Calculated properties

## ZnLi2O2 (Fdd2)
r2SCAN results
calculated least direct gap: 3.08 eV

## OsAsTe (P21/c)
HSE06 results
calculated least direct gap: 1.71 eV

## Sr2Sb2O2Se3 (C2/m)
HSE06 results
calculated least direct gap: 1.24 eV
expt.: Sr2Sb2O2Se3 (P21/c): band gap 1.72 eV (powder, diffuse reflectance)

## BaSiN2 (Cmce)
PBE results
calculated least direct gap: 3.09 eV
expt.: band gap 4.1 eV (powder, diffuse reflectance)

## Li8Be3Ge4O15 (Cmc21)
r2SCANh results
calculated least direct gap: 6.90 eV
density: 4.25 g/cm³
energy above competing phases: 50 meV/atom

## MgBeI4 (I41/a)
HSE06 results
calculated least direct gap: 4.47 eV

## Rb2TlPBr6 (Fm-3m)
HSE06 results
calculated least direct gap: 1.05 eV

## InGe3Te (P-3m1)
HSE06 results
calculated least direct gap: 0.40 eV

## scheelite-type WBaO4
HSE06 results
calculated least direct gap: 6.39 eV

## Lu2Ge2O7 (C2/m)
r2SCAN results
calculated least direct gap: 4.50 eV

## NaPbIO6 (P42nm)
r2SCAN+rVV10 results
calculated least direct gap: 0.39 eV

## NaBeCl3 (P-1)
r2SCAN0 results
calculated least direct gap: 8.19 eV
density: 1.92 g/cm³
energy above competing phases: 22 meV/atom

## Tl2PtI5Cl (Pc)
HSE06 results
calculated least direct gap: 1.50 eV

## HgSe (R-3)
HSE06 results
calculated least direct gap: 1.18 eV
expt.: HgSe (F-43m): band gap 0.0 eV (zero-gap material)

## Cs2CuHgCl6 (P42/mnm)
HSE06 results
calculated least direct gap: 2.35 eV

## TiHf2O6 (C2/c)
PBE results
calculated least direct gap: 3.20 eV

## Ac3YTe6 (P21/m)
HSE06 results
calculated least direct gap: 0.88 eV

## NiCs3O3 (Amm2)
PBE0 results
calculated least direct gap: 3.53 eV
density: 4.73 g/cm³

## Ba3PN (Pm-3m)
HSE06 results
calculated least direct gap: 0.68 eV

## Fe2O3 (Cmc21)
HSE06 results
calculated least direct gap: 4.29 eV
density: 3.34 g/cm³
expt.: Fe2O3 (corundum, R-3c): smallest direct gap 2.58 eV (photoelectrochemical spectral response); Fe2O3 (hexagonal, R-3c): density 5.25 g/cm³ (298 K)

## CsMnO2 (Pnma)
HSE06 results
calculated least direct gap: 0.49 eV
density: 4.78 g/cm³
energy above competing phases: 171 meV/atom

## ZrMo2O8 (P-3m1)
r2SCAN results
calculated least direct gap: 3.70 eV

## TaSeBr (C2/m)
HSE06 results
calculated least direct gap: 0.90 eV

## UKO3 (Pm-3m)
HSE06 results
calculated least direct gap: 3.77 eV
density: 6.84 g/cm³